Computed values

orthorhombic cerium rhodium arsenide CeRhAs in Pnma
functional: DFT (PBE)
volume: 20.3 Å³ per atom
experiment: volume = 19.92 Å³/atom (diffraction)

LiMg6GaO8 in Fm-3m
functional: hybrid DFT (HSE06)
magnetic moment: 0.00 μB per atom

tetragonal MgIr3Sn6 intermetallic in I4/mmm
functional: DFT (r2SCAN)
magnetic moment: 0.00 μB per atom

orthorhombic BaWON2 in Cmc21
functional: DFT (r2SCAN)
formation energy: -1.55 eV per atom

monoclinic cadmium pyrovanadate (Cd2V2O7) in C2/m
functional: r2SCAN+rVV10
magnetic moment: 0.00 μB per atom

triclinic barium platinum fluoride Ba3Pt3F16 in P-1
functional: derived from G0W0@HSE06
widening of HSE06's gap by G0W0: 2.55 eV

tetragonal ordered LiI0.5Br0.5 in I-42d, shells: Br 4p I 5p
functional: PBE-1/2 on Br 4p and I 5p
excess of the least direct gap over the band gap in PBE-1/2 on Br 4p and I 5p: 0.00 eV

tetragonal KHg2 intermetallic in I41/amd
functional: DFT (r2SCAN)
volume: 34.4 Å³ per atom
experiment: KHg2 (Imma): volume = 30.55 Å³/atom (diffraction)

Cs2TlMnCl6 in R-3m
functional: PBE+U
density: 3.85 g/cm³
states at Fermi level: 0.11 per eV per atom

NaCaY2F9 in P-3
functional: r2SCAN0
volume: 12.4 Å³ per atom

orthorhombic lithium manganate(V) (Li3MnO4) in Pmn21
functional: DFT (r2SCAN)
spin polarisation of a current along its best direction: 0.0 %
largest altermagnetic splitting: 0.00 eV
mean altermagnetic splitting: 0.000 eV
lead of the best altermagnetic order over the best other: -1.2 meV per magnetic atom

orthorhombic calcium iron oxide CaFe3O5 in Cmcm
functional: r2SCAN+U
largest atomic moment: 3.87 μB
magnetisation: 0.00 T
lead of parallel spins over the best other order: -102 meV per magnetic atom
experiment: ordered moment = 3.792 μB (for Fe, 5 K, neutron powder diffraction)

cubic perovskite CsHgF3 in Pm-3m
functional: DD-r2SCANH with spin-orbit coupling
excess of the least direct gap over the band gap by DD-r2SCANH: 2.71 eV

orthorhombic rubidium lithium fluoride RbLi2F3 in Pnma
functional: DFT (r2SCAN)
density: 3.15 g/cm³
energy above competing phases: 13 meV/atom
cohesive energy: 4.15 eV/atom

rhombohedral K3LaI3Br3 in R3
functional: r2SCAN+rVV10
magnetic moment: 0.00 μB per atom

tetragonal thallium gold telluride TlAuTe2 in P4/mbm
functional: r2SCAN+rVV10
bulk modulus: 28 GPa

tetragonal nickel palladium fluoride NiPdF4 in I41md
functional: r2SCAN+U
largest atomic moment: 1.74 μB
magnetisation: 0.00 T
lead of parallel spins over the best other order: -48 meV per magnetic atom

monoclinic thallium vanadium oxide Tl2VO3 in P21/m
functional: r2SCAN+U
volume: 18.0 Å³ per atom

calcite-type chromium borate
functional: hybrid DFT (HSE06)
band gap by HSE06: 4.24 eV

trigonal nickel molybdenum oxide Ni2MoO6 in P-31m
functional: r2SCAN+U
volume: 9.7 Å³ per atom

trigonal magnesium vanadium oxide MgV2O3 in P-3m1
functional: r2SCAN+rVV10
largest atomic moment: 2.07 μB
magnetisation: 0.00 T
lead of parallel spins over the best other order: -386 meV per magnetic atom

Bi2Fe4O9 in Pbam
functional: DFT (r2SCAN)
remark: the magnetic order is undecided
largest atomic moment: 3.81 μB
experiment: ordered moment = 3.73 μB (single crystal, for Fe, 15 K, single-crystal neutron diffraction)

CdZnO2 in P3m1
functional: hybrid DFT (HSE06)
calculated band gap: 1.51 eV

tetragonal Fe2Ni2Pt intermetallic in P4/m
functional: DFT (PBE)
formation energy: -0.14 eV per atom